In experiments on BaSi (Cmcm), the volume is 30.97 Å³/atom (diffraction). According to PBEsol, at 300 K with vibrations, BaSi (space group Cmcm, No. 63) has a mean atomic volume at T = 300 K from the PBEsol functional with lattice vibrations of 30.45 Å^3/atom.
At the HSE06 level, HfHg2Cl6 (space group I-4, No. 82) shows a theoretical band gap of 2.76 eV.